Simulation summary

Fe3AlSi2 (P4/mmm) by PBEsol => bulk modulus B0 239 GPa
hexagonal zinc telluride (P6₃mc) by HSE06 => calculated VBM–CBM gap 2.17 eV [measured: ZnTe (P63mc): band gap 2.3 eV (nanostructure, micro-photoluminescence of single nanowires at room temperature)]
Na₃PuO₄ (Fmmm), neutral Na vacancy defect (VNa) (site 3 of 3), supercell size: 32 atoms by PBEsol => average outward movement of the atoms coordinating the defect site 0.059 Å, largest host-atom relaxation distance 0.356 Å
VPt₅Ni₆(001) (Immm), slab thickness = 11.3 Å by HISS => density of states within about 0.2 eV of the Fermi energy 0.664 states/eV per atom